compound  symmetry  case  functional  result  measured
Hf3ZrSe8  P2/m, no. 10  P-on-Se substitution (site 3 of 4), 1 out of 16  PBE+D3(BJ)  a-axis length 6.433 Å; b-axis length 3.715 Å; c-axis lattice parameter 11.97 Å; ⟨d⟩ from the doped site to its 3 NNs 2.551 Å; relative change in volume per atom -1.934 %  -
SnPtSe4  C2/m, no. 12  -  rev-vdW-DF2  a-axis length 23.02 Å; b-axis length 3.834 Å; c-axis lattice parameter 6.619 Å; mass density 7.458 g/cm^3; average nearest-neighbor distance 2.575 Å; angle between the a and c axes of the conventional cell 106.3 degrees  -
ZrNi4As2  P42/mnm, no. 136  -  GGA-PBEsol  a-axis length 6.992 Å; c-axis lattice parameter 3.718 Å; mass density 8.694 g/cm^3; average nearest-neighbor distance 2.396 Å; shortest nearest-neighbor distance 2.329 Å  -
SnSi3C2Ge2  Pmm2, no. 25  Bi-on-Ge substitution (2-fold site), with 12.5% bismuth and +3% equibiaxial strain parallel to (001) in the ordered crystal's frame  GGA-PBEsol  a-axis length 3.222 Å; b-axis length 8.071 Å; c-axis lattice parameter 5.406 Å; ⟨d⟩ from the doped site to its 2 NNs 2.688 Å; relative change in volume per atom 2.488 %  -
TaNbCN  P3m1, no. 156  biaxially strained by -2.4% in the ordered crystal's own (0001) plane  GGA-PBE  a-axis length 3.189 Å; c-axis lattice parameter 6.037 Å  -
TiTaNbC3  P3m1  V substituting for Ta, 1 in 4  LDA  a-axis length 3.077 Å; c-axis lattice parameter 7.522 Å; ⟨d⟩ from the doped site to its 6 NNs 2.138 Å; relative change in volume per atom -1.600 %  -
B27 TiSi  -  -  GGA-PBE  a-axis length 6.538 Å; b-axis length 3.651 Å; c-axis lattice parameter 5.010 Å; mass density 4.219 g/cm^3; average nearest-neighbor distance 2.489 Å; shortest nearest-neighbor distance 2.410 Å  a = 6.55, b = 3.64, c = 4.99 Å (published cell of synthetic TiSi, on the paper's own axes), density = 4.34 g/cm³ (FeB type)
Ce  Fm-3m  -  GGA-PBEsol  a-axis length 4.567 Å; mass density 9.771 g/cm^3; average nearest-neighbor distance 3.229 Å; mean separation ⟨d⟩ between cerium and its 12 closest neighbors 3.229 Å  a = 4.82 Å (dense fcc (low-temperature), below 100 K); Ce (β (hexagonal), P63/mmc): density = 6.689 g/cm³